Simulation summary

According to HSE06, ZrPtNi4 [F-43m] (at 5 GPa) has an atomic volume of 12 A^3/atom.
According to PBEsol, SiO2 [C2221, #20] (+3.6% shear strain between [100] and [010]) has a calculated minimum vertical band gap of 5.612 eV. Measurements on unstrained SiO2 (P42/mnm) find an optical gap of 8.75 eV (single crystal, 290 K, optical absorption threshold).
At the PBEsol level, W3Zn2CdAl6 [Fmmm] (remark: doubtful: it relaxed to a cell whose proportions differ from the given one's by over 8%) shows a bulk modulus K of 158 GPa.
According to HSE06, Ag3Cd [Pm-3m] (remark: without LO-TO splitting) has an ω_max(Γ) of 147 cm^-1.
At the r2SCAN level, Ti2V3Pd [R-3m, #166] shows a near-Fermi-level density of states (DOS, window half-width ≈ 0.2 eV) of 0.832 states/eV per atom.
According to r2SCAN, 4H-ZnS (-2.4% uniaxial strain along [11-20]) has an average strain perpendicular to the loading direction of 0.686 %.
According to HSE06, GaAlSb2 [R3m, #160] (-1.2% biaxial strain in the (0001) plane) has a calculated minimum vertical band gap of 1.133 eV.
At the r2SCAN level, In2AlGaTe3Se [Cm, #8] shows an electron effective mass of 0.31 m0.